Calculated properties

## CdO2Sn in Pmm2, #25
PBE+D3(BJ) results
E_form: -1.0 eV/atom

## MoRu in P-6m2, #187
rev-vdW-DF2 results
remark: without LO-TO splitting
highest-frequency Γ mode without LO–TO splitting: 165 cm-1

## BaBiLi in P-62m, #189, +2% strain along [0001], no Poisson relaxation
PBE+D3 results
remark: without LO-TO splitting
highest-frequency Γ mode without LO–TO splitting: 247 cm-1

## CI4Zn4 in I4/mmm, #139
LDA results
E_form: 0.1 eV/atom

## AlCo in Pm-3m, #221, in the HfCo lattice
PBEsol results
average DOS within approximately ±0.2 eV of the Fermi level: 0.823 states/eV per atom
average electron speed at the Fermi level: 3.157 10⁵ m/s
DOS spin polarization near E_F: 23.76 %
maximum spin magnetic moment on a single atom: 0.453 μ_B

## Nb2O6Zr in Immm, #71
PBE results
atomic volume: 11 Å³/atom

## α-tungstia in P4/nmm, #129, biaxially strained by -0.75% in the (001) plane
PET-OMat-S (machine-learned potential) results
remark: without LO-TO splitting
highest-frequency Γ mode without LO–TO splitting: 1021 cm-1

## PdCoOS in R3m, -2% biaxial strain in the (11-20) plane
PBEsol results
(11-20) out-of-plane strain: 2.233 %

## Pd6Si2Ge in P-6
PW91 results
average DOS within approximately ±0.4 eV of the Fermi level: 0.209 states/eV per atom

## BiHgO2 in P21/m, #11
r2SCAN results
average DOS within approximately ±0.2 eV of the Fermi level: 0.091 states/eV per atom

## NiO6Si2Sr in C2/c, #15, in the CaNiSi2O6 lattice
PBEsol results
total magnetic moment per atom: 0.2 μ_B/atom

## defect chalcopyrite cadmium selenogallate
GLLB-SC results
average electron effective mass: 0.17 m₀
measured: electron mass = 0.14 m_e (single crystal, 13 K, analysis of measured exciton spectra)

## HfTaCN in P3m1
PBE results
atomic volume: 11 Å³/atom

## AlAsGa5P5 in Cm, #8, biaxially strained by -1% in the (001) plane
MACE-MPA-0 (machine-learned potential) results
atomic volume: 21 Å³/atom

## tetragonal barium metatitanate, uniaxial strain ∥ [100]: -0.5%
optB86b-vdW results
average electron effective mass: 0.63 m₀
measured: BaTiO3 (P4mm): electron mass = 6.5 m_e (n-type)

## cubic perovskite lead metastannate
PBE results
atomic volume: 14 Å³/atom
measured: PbSnO3 (Fd-3m): volume = 15.39 Å³/atom (diffraction)

## Al2AsNO8 in P222, #16
PBE+D3(BJ) results
average electron effective mass: 0.69 m₀

## C4Ta3W in C2/c, #15, +1.6% strain along [100], no Poisson relaxation
PBEsol results
computed VBM–CBM gap: 0.0 eV

## manganous chloride (MnCl2) in C2/m, #12, biaxially strained by -3% in the (001) plane
rev-vdW-DF2 results
total magnetic moment per atom: 0.0 μ_B/atom

## CoFe6Ni in Amm2, #38, biaxially strained by +0.5% in the (001) plane
PBEsol results
atomic volume: 11 Å³/atom

## K2NbO6Ta in R3m, #160, biaxially strained by +2.25% in the (0001) plane
r2SCAN results
average electron effective mass: 0.97 m₀

## CuO2Sn in P4/nmm, #129
PBE+D3(BJ) results
computed VBM–CBM gap: 0.0 eV

## Al3P2As in P3m1
PBE results
average electron effective mass: 0.33 m₀

## rocksalt magnesium selenide in Fm-3m, #225, uniaxial strain ∥ [110]: -0.75%
r2SCAN results
strain energy E_s: 0.418 meV/atom
uniaxial tensile stress (negative in compression): -0.877 GPa

## GaO6TlY2 in R3, #146
r2SCAN results
average electron effective mass: 0.39 m₀

## cadmium(II) selenide (CdSe) in Fm-3m, #225, uniaxial strain ∥ [111]: +1.2%
LDA (VWN) results
average electron speed at the Fermi level: 4.336 10⁵ m/s

## Pd5CoSi2Ge in Amm2, -2% uniaxial strain along [100]
PBEsol results
distance from germanium to the furthest atom in its first coordination sphere: 2.661 Å
mean transverse strain ε_trans: 0.875 %

## rubidium chloride (RbCl) in Pm-3m, #221, biaxially strained by -0.5% in the (110) plane
PBE results
atomic volume: 32 Å³/atom
measured: unstrained RbCl (Fm-3m): volume = 35.63 Å³/atom (diffraction)

## GeSi5 in P3m1, #156, biaxially strained by +0.75% in the (0001) plane
HSE06@PBE results
computed VBM–CBM gap: 1.1 eV

## Ge2HfSi2Ti3 in Pmm2, #25
WC results
computed VBM–CBM gap: 0.0 eV

## CMoSi in I4mm, #107
WC results
average DOS within approximately ±0.2 eV of the Fermi level: 0.412 states/eV per atom
average electron speed at the Fermi level: 4.700 10⁵ m/s

## Pt5S7Se3 in P3m1, #156, P3m1 configuration, 30% heteroatomic pairs
MACE-MPA-0 (machine-learned potential) results
remark: doubtful: it includes the strain energy of another functional's geometry
E_rel (reference: P3m1 ordering, 20% unlike pairs): -6.319 meV/atom